Computed values

[DFT-LDA] ordered Sn₀.₅Ge₀.₅O [P4/nmm]: softest optical mode frequency at q = 0 (negative if unstable) = 49.64 1/cm
[AM05] CuRuSrSi₂ [I4̄m2]: mean density of states in a window of roughly ±0.2 eV centred on E_F = 0.600 states/eV per atom
[HSE06 hybrid DFT] SrO [P63/mmc], started as P63/mmc: calculated E_g (direct) = 3.931 eV [measured: SrO (phase not stated): smallest direct gap 5.79 eV (2 K, at X)]
[r2SCAN meta-GGA] InS [Pnnm]: calculated energy gap = 1.8 eV [measured: band gap 2.11 eV (orthorhombic, single crystal, 10 K, optical absorption)]
[MS-B86bl] AlHf₂ [I4/mcm]: mean density of states in a window of roughly ±0.4 eV centred on E_F = 1.061 states/eV per atom
[r2SCAN+D3(BJ)-ATM] InCdTlI₂Br₄ [C2]: ε(0) = 11
[GGA-PBEsol] chalcostibite copper antimony disulphide [Pnma], -2.4% (100) biaxial strain: elastic strain energy = 10.37 meV per atom, average in-plane stress (tensile positive) = -3.583 GPa
[PBEsol+DMFT] CuNiRuNb [Pmmm]: largest persistent d-electron local moment in the paramagnet = 0.064 μ_B, largest instantaneous d-shell magnetic moment = 1.723 μ_B, quasiparticle mass renormalization = 1.160
[MACE-MPA-0 (machine-learned potential)] CaAgCu [P4/nmm]: Voigt–Reuss–Hill shear modulus = 18.77 GPa, E_VRH = 49.30 GPa, second-order elastic constant C11 = 60.70 GPa, second-order elastic constant C12 = 29.83 GPa, second-order elastic constant C13 = 38.34 GPa, second-order elastic constant C33 = 64.77 GPa
[PBEsol+SOC] InBr₂Cl [P1]: calculated E_g (direct) = 2.704 eV
[r2SCAN meta-GGA] NbYMg₂O₆ [R3], keeping the Mg₂ScNbO₆ lattice: softest optical mode frequency at q = 0 (negative if unstable) = 180.8 1/cm, one-third of the trace of the high-frequency dielectric tensor = 4.051, n_avg (long-wavelength limit, mean over directions) = 2.013, optical anisotropy Δn (n_e − n_o) = -0.049
[GGA-PBEsol] ordered Zr₀.₅Hf₀.₅N [Pmmn]: ρ(300 K) = 13 micro-ohm cm
[HSE06 hybrid DFT] InHg₂KSe₄ [I222]: volume per atom = 32 Å^3/atom
[HISS] Au₂Co₄MnMgN₂ [I4/mmm]: net spin moment = 1.2 μB per atom
[PBEsol+D3(BJ)] NaBC [P6̄m2]: second-order elastic constant C13 = 5.09 GPa, second-order elastic constant C33 = 233.7 GPa, second-order elastic constant C44 = 53.20 GPa, ν (Hill average) = 0.183, longitudinal sound speed in the polycrystalline material = 10.53 km/s, shear sound speed (polycrystalline) = 6.558 km/s
[GGA-PBEsol] KBaSrO6I [R3]: softest optical mode frequency at q = 0 (negative if unstable) = 93.50 1/cm, one-third of the trace of the high-frequency dielectric tensor = 3.150, n_avg (long-wavelength limit, mean over directions) = 1.775, optical anisotropy Δn (n_e − n_o) = -0.068
[HSE06 hybrid DFT] half-Heusler BiPdDy (remark: not the ground state): net spin moment = 1.7 μB per atom
[GGA-PBEsol] ordered CoIrSb₂Te₀.₅Se₁.₅ [P1] (remark: doubtful): hole effective mass m_h* harmonically averaged over directions = 0.325 m_e
[PET-OMat-S (machine-learned potential)] Be₃HgS₂Te₂ [R3m]: volume per atom = 24 Å^3/atom
[r2SCAN meta-GGA] ordered Hg₀.₈Zn₀.₂S₀.₈Se₀.₂ [R3m], keeping the Cd₄ZnS₄Se lattice: softest optical mode frequency at q = 0 (negative if unstable) = 16.70 1/cm
[GGA-PBEsol] AuAgBaTe₂ [Cmme] (remark: doubtful): one-third of the trace of the high-frequency dielectric tensor = 12.21, n_avg (long-wavelength limit, mean over directions) = 3.494
[r2SCAN meta-GGA] GaZnBa [Imm2]: ρ = 5.734 g/cc, nearest-neighbor distance averaged over all atoms = 2.946 Å, cell length a = 4.815 Å, unit cell dimension b = 8.172 Å, c-axis length = 8.021 Å, average Ba-site bond length (first coordination sphere) = 3.555 Å
[GGA-PBEsol] NaCl-type scandium monosulphide: bulk modulus = 111 GPa
[MACE-MPA-0 (machine-learned potential)] TiSi₂Se₆ [P3̄1m]: second-order elastic constant C44 = 30.40 GPa, ν (Hill average) = 0.329, longitudinal sound speed in the polycrystalline material = 4.679 km/s, shear sound speed (polycrystalline) = 2.365 km/s, elastic Debye temperature θ_D = 285.8 K
[r2SCAN meta-GGA] CaS3 [Aea2]: ρ = 2.526 g/cc, nearest-neighbor distance averaged over all atoms = 2.275 Å, cell length a = 6.721 Å, unit cell dimension b = 7.790 Å, c-axis length = 6.845 Å, ⟨d_NN⟩ for S = 2.072 Å
[HSE06 hybrid DFT] CsRbLi2Se2 [P4mm], on the lattice of CsKLi2Se2: calculated E_g (direct) = 3.510 eV
[BEEF-vdW] LiIn2AsTe2 [I-4m2]: volume per atom = 33 Å^3/atom
[HSE06 hybrid DFT] NiSrSi [P4/nmm], -1% (001) biaxial strain: mean density of states in a window of roughly ±0.2 eV centred on E_F = 0.482 states/eV per atom, elastic strain energy = 1.144 meV per atom, average in-plane stress (tensile positive) = -0.942 GPa
[SevenNet-0 (machine-learned potential)] RbTlS [P3m1]: volume per atom = 40 Å^3/atom
[HSE06+D3(BJ)] InAt₃ [C2/m]: hole effective mass m_h* harmonically averaged over directions = 0.903 m_e, Voigt–Reuss–Hill shear modulus = 9.24 GPa, E_VRH = 23.48 GPa, ν (Hill average) = 0.271
[HSE06 hybrid DFT] InZnAgMn [P4mm], ε_[110] = -1.5%, uniaxial (remark: doubtful: it relaxed to a cell whose proportions differ from the given one's by over 8%): calculated energy gap = 0.0 eV
[PBEsol+U] ordered Zn₀.₅Cd₀.₅O [P4/mmm], under uniaxial strain of +3.6% in the [001] direction, other dimensions fixed: mean density of states in a window of roughly ±0.2 eV centred on E_F = 0.078 states/eV per atom, elastic strain energy = 8.997 meV per atom, σ (uniaxial, tension positive) = 6.984 GPa